Computed values

1. copper niobium oxide Cu2Nb2O7 (No. 12): MACE-MPA-0 (machine-learned potential) (remark: without LO-TO splitting) highest zone-center phonon 856 cm-1
2. CdI2-type stannic selenide, ε_biax = +0.75% in the (10-10) plane: DFT (LDA) electron effective mass 0.35 m_e [lab value: SnSe2 (P-3m1): electron mass 0.4 m_e (single crystal, effective mass, n-type, uncertainty 0.2)]
3. PtCu2Al intermetallic (No. 123): EAM (force field) (remark: doubtful: it relaxed to a cell whose proportions differ from the given one's by over 8%) lowest optical phonon at the zone centre (negative if imaginary) 122.4 cm⁻¹
4. Cs2Rb2AgAuP2 (C2): DFT-HSE06 shortest distance from P to its first shell of neighbours 2.406 Å, longest distance from P to its first shell of neighbours 2.452 Å
5. ordered Si0.5Ge0.375Sn0.125 (No. 25): DFT-r2SCAN volume 22.7 Å³/atom
6. TiGaBr6 (R-3): PBEsol+DMFT largest lasting moment of a d shell in the paramagnet 0.390 μB, largest instantaneous moment of a d shell 1.452 μB, mass enhancement of the quasiparticles 1.372
7. InCu7O4 (C2/m): DFT-r2SCAN electron effective mass 0.21 m_e
8. C2H2N2S2 (Pbca), at 1.5 GPa: rVV10 (remark: without LO-TO splitting) highest zone-center phonon 3106 cm-1
9. Pt2Al (Pnma), +1.5% biaxial strain in the (100) plane: r²SCAN-L density of states within about 0.4 eV of the Fermi level 0.366 states/eV per atom
10. orthorhombic BaCu2Se2, (001) in-plane biaxial strain of +3%, no out-of-plane cell relaxation: GW (G0W0 from r²SCAN) theoretical smallest direct gap 1.032 eV, median energy of the optical transitions 4.386 eV [lab value: BaCu2Se2 (Pnma): optical gap 1.8 eV (roughly, at room temperature, by optical transmission and diffuse reflectance, on a polycrystal)]
11. C4H12Br6O4Ta2 (P-1), at 1.5 GPa: r²SCAN+D3(BJ)-ATM+SOC (remark: doubtful) hole mass (harmonic mean over directions) 3.766 m_e
12. titanium vanadium nickel silicide TiV2NiSi2 (No. 166): MS1 (remark: doubtful: the average over energy may be far from the value at the Fermi level itself, and can even change the other way) density of states within about 0.2 eV of the Fermi level 0.744 states/eV per atom
13. sodium indium hafnium fluoride NaInHfF6 (No. 149), ε_biax = +3% in the (10-10) plane: DFT-r2SCAN volume 18.6 Å³/atom
14. tin selenide Sn6Se5 (No. 12): DFT-PBEsol volume 26.0 Å³/atom
15. CaCu2Ga (R-3m): DFT-HSE06 density of states within about 0.2 eV of the Fermi level 0.336 states/eV per atom, mean Fermi velocity 8.797 10⁵ m/s, shear modulus (Hill average) 31.41 GPa, Young's modulus (Hill average) 79.31 GPa, elastic constant C11 149.5 GPa, elastic constant C12 48.68 GPa
16. Zr6NiSn2 intermetallic (No. 189), with the lattice vectors of Zr6NiGa2: DFT-r2SCAN mean distance to the nearest neighbour 2.771 Å, mean distance from the Sn site to its 9 nearest neighbours 2.956 Å
17. ordered Cd0.4Hg0.6S0.4Te0.6 (No. 8): B3PW91 theoretical smallest direct gap 0.498 eV
18. ordered Ba3Si0.5Ge0.5O (No. 121), uniaxial [110] strain of -1.5%: PET-OMat-S (machine-learned potential) volume 31.6 Å³/atom
19. Gd2Ag2In intermetallic (No. 127), with the lattice vectors of Gd2Ni2In: DFT-HSE06 theoretical band gap 0.00 eV
20. Sr4PdAg3 intermetallic (No. 166): PET-OMat-S (machine-learned potential) volume 29.4 Å³/atom
21. CuGeF6 (P-3): DFT-r2SCAN (remark: doubtful) spin polarisation near the Fermi level -37.76 %, largest spin moment on one atom 1.011 μB, energy relative to the R-3 order 191.7 meV/atom
22. B2GeIr2 (No. 139): SCAN density of states within about 0.2 eV of the Fermi level 0.343 states/eV per atom
23. rubidium scandium telluride RbScTe2 (No. 166): PET-OMat-S (machine-learned potential) bulk modulus 29 GPa
24. ε-plutonium (No. 229): DFT-PBEsol (remark: not the ground state; doubtful) mean distance to the nearest neighbour 3.179 Å, shortest distance from Pu to another atom 3.179 Å